Computed values

Crystal  Symmetry  Case  observed  Functional  Remark  Result
ScInO3  R3c, #161  -  -  r2SCAN  without LO-TO splitting  maximum zone-center phonon frequency (no LO-TO splitting) 637 cm^-1
Ca2ZrRuO6  P4/mmm, #123  -  -  AM05  not the ground state; doubtful  magnetic moment 0.0 μB per atom
palladium (Pd)  -  -  bulk modulus = 193.06 GPa (cubic, 298 K)  PBE  -  bulk elastic modulus 169 GPa
InGa2AlSb4  Cm, #8  -  -  PET-OMat-S (machine-learned potential)  -  softest optical mode frequency at q = 0 (negative if unstable) 35.00 cm^-1
Co4HfZrSi4  C2/m, #12  under biaxial strain of -1% in the (100) plane  -  PET-OMAD-S (machine-learned potential)  -  E(ε) − E(0) 2.617 meV per atom; ⟨σ_∥⟩ (tension positive) -3.259 GPa
cuprous chromite (CuCrO2)  C2/m, #12  at a pressure of 20 GPa  CuCrO2 (R-3m) at ambient pressure: ordered moment = 2.8 μB (single crystal, for Cr, 5 K, neutron diffraction)  mBJ  -  highest spin moment of any atom 2.634 μB
W4MoCAs4  P3m1, #156  -  -  r2SCAN  -  density of states within about 0.2 eV of the Fermi energy 0.395 states/eV per atom
HfF2I2  Cmmm, #65  at a pressure of 0.5 GPa  -  PET-OMAD-S+D3(BJ) (machine-learned potential)  -  cell volume per atom 29 Å^3/atom
MnFePd  Cm  -  -  PBE  -  ρ 9.135 g/cc; mean distance to the closest neighbouring atom 2.532 Å; cell parameter a 4.655 Å; b 2.675 Å; length of lattice vector c 6.343 Å; lattice angle β of the conventional cell 91.25 deg
stannite CZTSe  -  (001) in-plane biaxial strain of +1.6%, no out-of-plane cell relaxation  -  LDA  -  E(ε) − E(0) 5.100 meV per atom; ⟨σ_∥⟩ (tension positive) 2.312 GPa
ordered Si0.5Ge2.5N4  I-4, #82  -  -  HSE06@PBE  -  calculated min. direct gap 3.493 eV
VCo2Ge  Fm-3m, #225  -  -  LDA  -  magnetic moment 0.6 μB per atom
ordered Hf0.75Ti0.25N  C2/m, #12  under biaxial strain of +1.5% in the (010) plane  -  PET-OMat-S (machine-learned potential)  -  cell volume per atom 11 Å^3/atom
SnSiS2Se2  -  2D form, biaxial in-plane strain ε = +1.2%  -  SCAN  doubtful  ionization potential (IP) 6.1 eV
calcite-type chromium borate  -  -  -  LDA  -  calculated band gap 1.0 eV
La2FeAlO6  R-3, #148  -  -  PBEsol  doubtful: it includes the strain energy of another functional's geometry  E_form -2.9 eV per atom
Zn2Ga2S5  P-3m1, #164  -  -  PBE+D3(BJ)  -  ρ 4.572 g/cc; mean distance to the closest neighbouring atom 2.434 Å; cell parameter a 3.542 Å; length of lattice vector c 14.39 Å; first-shell ⟨d⟩ at the S site 2.505 Å
HgCd3S3Se  P3m1, #156  -  -  PET-OMat-S (machine-learned potential)  -  bulk elastic modulus 50 GPa
ordered Sn0.75Ge0.25O2  Cmmm, #65  -  -  PBE  -  cell volume per atom 12 Å^3/atom
Sr3AsBi  Pm-3m, #221  -  -  PBEsol  -  bulk elastic modulus 31 GPa
NbSF2  P4/mmm, #123  -  -  SCAN  -  cell volume per atom 20 Å^3/atom
TiPdGe2  Pmn21  -  -  PET-OMat-S (machine-learned potential)  without LO-TO splitting  maximum zone-center phonon frequency (no LO-TO splitting) 256 cm^-1
Ge2SbScSe5  -  2D form, biaxial in-plane strain ε = +2%  -  PBEsol  doubtful  hole conductivity effective mass (directional harmonic mean) 0.315 m0
alpha-tantalum hemicarbide  -  under biaxial strain of +1% in the (0001) plane  unstrained Ta2C (CdI2 type (C6), P-3m1): a = 3.1, c = 4.94 Å; unstrained Ta2C (P-3m1): density = 15.04 g/cm³ (X-ray)  PBEsol  -  cell parameter a 3.129 Å; length of lattice vector c 4.897 Å; ρ 14.96 g/cc; mean distance to the closest neighbouring atom 2.189 Å; min. C–1NN distance 2.189 Å; distance from carbon to the furthest atom in its first coordination sphere 2.189 Å
Na6SiS  P-6m2, #187  -  -  PET-OMat-S (machine-learned potential)  -  E_form -0.3 eV per atom
ZrSiC2  P3m1, #156  -  -  PBEsol  -  cell volume per atom 13 Å^3/atom
zinc-blende Si0.5Ge0.5  -  under biaxial strain of +0.8% in the (110) plane  Si0.5Ge0.5 (diamond-type random alloy, Fd-3m): highest zone-centre phonon = 490 cm⁻¹ (film, 300 K, Raman scattering)  Tersoff (force field)  without LO-TO splitting  maximum zone-center phonon frequency (no LO-TO splitting) 444 cm^-1
AgHgBiS3  Cc  -  -  AM05  doubtful: it includes the strain energy of another functional's geometry  E_form -0.2 eV per atom
sphene (calcium titanium silicate)  C2/c, #15  under biaxial strain of +4.5% in the (100) plane  unstrained CaTiSiO5 (C2/c): volume = 12.44 Å³/atom (diffraction)  PBEsol  -  cell volume per atom 12 Å^3/atom
zinc-blende tin carbide  F-43m, #216  -  -  PBE  -  VRH shear modulus G 84.99 GPa; E_Hill 206.9 GPa; C11 196.1 GPa; C12 84.88 GPa; C44 113.0 GPa
In3GaS4  -  sheet  -  PBEsol  -  cell parameter a 3.764 Å; b 6.533 Å; mean distance to the closest neighbouring atom 2.446 Å; vertical height h between the lowest and highest atoms 5.147 Å; distance from gallium to the furthest atom in its first coordination sphere 2.627 Å
TaMoS4  P-6m2, #187  -  -  rev-vdW-DF2  -  ρ 6.031 g/cc; mean distance to the closest neighbouring atom 2.444 Å; cell parameter a 3.246 Å; length of lattice vector c 12.23 Å; average distance from the S site to its 3 nearest neighbors 2.444 Å